Computed values

## Al₅Ni₃PtCo (No. 107), -1.5% biaxial strain in the (001) plane
CHGNet 0.3.0 (machine-learned potential) results
volume per atom: 12.4 Å³ per atom

## Al₂B₆N₅P₃ (No. 156)
DFT (r2SCAN) results
volume per atom: 9.3 Å³ per atom

## CaRuNi3O8 (R-3m)
SevenNet-0 (machine-learned potential) results
volume per atom: 12.5 Å³ per atom

## Mo₆Ta₅Nb (No. 71)
DFT (r2SCAN) results
volume per atom: 16.6 Å³ per atom

## IrBa₄S₆ (No. 167)
DFT (r2SCAN) results
volume per atom: 27.2 Å³ per atom

## Au3Ag4Si (P4/mmm), at 9 GPa
DFT (PBEsol) results
volume per atom: 15.6 Å³ per atom

## Cu₂CdSrAs₂ (No. 164)
rMS-RPBEl results
volume per atom: 19.9 Å³ per atom

## ordered PbS₀.₅Te₀.₅ (No. 12)
DFT (PBEsol) results
volume per atom: 29.1 Å³ per atom

## C₂₈H₁₆N₂ (No. 15), at 4.5 GPa
r²SCAN+D3(BJ) results
remark: doubtful: the cell isn't fully relaxed
volume per atom: 8.3 Å³ per atom
measured: C28H16N2 (C2/c) at ambient pressure: volume = 10.38 Å³/atom (190 K, diffraction)

## TiVCr2N4 (Pm)
DFT (PBEsol) results
remark: doubtful: it relaxed to a cell whose proportions differ from the given one's by over 8%
volume per atom: 8.6 Å³ per atom

## RhRb₃H₆ (No. 225), at 3 GPa
DFT (r2SCAN) results
volume per atom: 14.9 Å³ per atom

## TaW4MoN6 (P-6m2)
DFT (PBEsol) results
volume per atom: 10.2 Å³ per atom

## BaOsGeO6 (P-31m)
DFT (r2SCAN) results
volume per atom: 14.9 Å³ per atom

## Zr₆Ag₇F₃₁ (No. 148), +1% uniaxial strain along [11-20]
DFT (r2SCAN) results
volume per atom: 12.5 Å³ per atom
measured: unstrained Zr6Ag7F31 (R-3): volume = 12.61 Å³/atom (diffraction)

## Ti8Mn3Ag (P4/mmm)
DFT (r2SCAN) results
volume per atom: 15.1 Å³ per atom

## Ta7Ni6 (R-3m)
MACE-MPA-0 (machine-learned potential) results
volume per atom: 14.6 Å³ per atom